First-principles data

| formula | space group | theory | remark | mean atomic volume [Å3/atom] | expt. |
|---|---|---|---|---|---|
| Co2CuAg3Al4 | Amm2 | PBEsol | - | 14.5 | - |
| Cs3K3As2 | R-3m | SevenNet-l3i5 (machine-learned potential) | - | 50.6 | - |
| trigonal Ti-Co-Cu compound Ti3Co2Cu | P-3m1 | r2SCAN | - | 13.7 | - |
| hexagonal ZrPd2Sb (zirconium palladium antimonide) | P6_3/mmc | PBEsol | - | 18.2 | - |
| orthorhombic CuInS4Sb | Imma | r2SCAN+D3(BJ) | - | 20.9 | - |
| monoclinic ordered CdSe0.25Te0.75 | Cm | r2SCAN | - | 33.6 | - |
| trigonal FrRb2Br3 (francium rubidium bromide) | P-3m1 | r2SCAN | - | 44.8 | - |
| tetragonal AgAlTe2 (silver aluminum telluride) | I-42d | r2SCAN | - | 30.7 | volume 29.31 Å³/atom (diffraction) |
| monoclinic V-Zn-Cd-Ga compound VZnCd2Ga3 | C2/m | PBEsol | - | 17.4 | - |
| rhombohedral As2SeTe2 | R-3m | PBEsol+D3(BJ) | - | 25.1 | - |
| monoclinic Sn2S3 (tin sulfide) | P2_1/m | BEEF-vdW | - | 26.2 | Sn2S3 (Pnma): volume 23.28 Å³/atom (diffraction) |
| monoclinic NaRuBi2O6 (sodium ruthenium bismuth oxide) | P2_1/c | SevenNet-l3i5 (machine-learned potential) | not the ground state | 14.1 | - |